DFT results

compound & symmetry & functional & energy of formation [eV/atom] & lab value \\
\hline
claudetite (As2O3) & P21/c & PBEsol & -1.23 & formation enthalpy -654.8 kJ/mol (monoclinic (claudetite), 298 K) \\
CaTi2O4-type MgCr2O4 & - & rev-vdW-DF2 & -2.29 & MgCr2O4 (Fd-3m): formation enthalpy -1778 kJ/mol, or -2.6322 eV/atom (298 K) \\
rock-salt YbAs & - & PBE+D3 & -1.18 & formation enthalpy -61.8 kcal/mol (NaCl structure) \\
B2 ScRh & - & revTPSS & -0.98 & formation enthalpy -189 kJ/mol \\
chalcopyrite ZnSnAs2 & - & r2SCAN & -0.26 & formation enthalpy -58.6 kJ/mol \\
scheelite-type PbWO4 & - & HSE06, corrected for spin-orbit coupling & -1.81 & formation enthalpy -268.1 kcal/mol (stolzite) \\
chalcopyrite CdSnAs2 & - & HSEsol & -0.18 & formation enthalpy -60.7 kJ/mol, or -0.157 eV/atom \\
LBO (LiB3O5) & - & vdW-DF3-opt2 & -2.56 & formation enthalpy -1113.7 kcal/mol for Li2B6O10, or -2.683 eV/atom (polycrystal, 298 K, solution calorimetry) \\
Sr3Cu2Sc2O5S2 & I4/mmm & rev-vdW-DF2 & -2.58 & - \\
half-Heusler GdPdBi & - & vdW-DF2 & -0.89 & - \\
TiMn2 Laves phase & - & rVV10 & -0.30 & formation enthalpy -86.75 kJ/mol (298 K, drop calorimetry) \\
full-Heusler Ni2MnSn & - & r2SCANh & -0.28 & formation enthalpy -118.8 kJ/mol (298 K, direct reaction calorimetry) \\
rock-salt NbC & Fm-3m & PBE0 & -0.66 & formation enthalpy -140.4 kJ/mol (298 K) \\
TlHgCl3 & Pnma & r2SCAN+rVV10, corrected for spin-orbit coupling & -0.98 & - \\
B1 CrN & - & LDA & -0.68 & formation enthalpy -117.15 kJ/mol (single crystal, 298.15 K, equilibrium nitrogen pressures) \\
HfNiSn half-Heusler & - & HSE06, corrected for spin-orbit coupling & -0.72 & - \\
SmBiW2O9 & Pnma & vdW-DF-cx & -2.39 & - \\
chalcostibite CuSbS2 & Pnma & r2SCAN0 & -0.37 & formation enthalpy -127 kJ/mol, or -0.329 eV per atom (at 298 K, by electromotive force measurements) \\
Na2SiO3 & Cmc2_1 & r2SCAN & -2.56 & formation enthalpy -363 kcal/mol, or -2.62 eV/atom (298 K) \\
orthoferrite SmFeO3 & Pnma & PBEsol & -2.45 & formation enthalpy -1355 kJ/mol (298.15 K, solid-state electrochemical cells and DSC) \\
Tl2BiP2S7 & C2/c & r2SCAN & -0.47 & - \\
LiOH & P4/nmm & r2SCAN & -1.64 & formation enthalpy -484.93 kJ/mol (298.15 K) \\
orthorhombic CaSiN2 & - & OFR2 & -1.32 & - \\
α-Ta5Si3 & - & PBE & -0.62 & formation enthalpy -76 kcal/mol (298 K) \\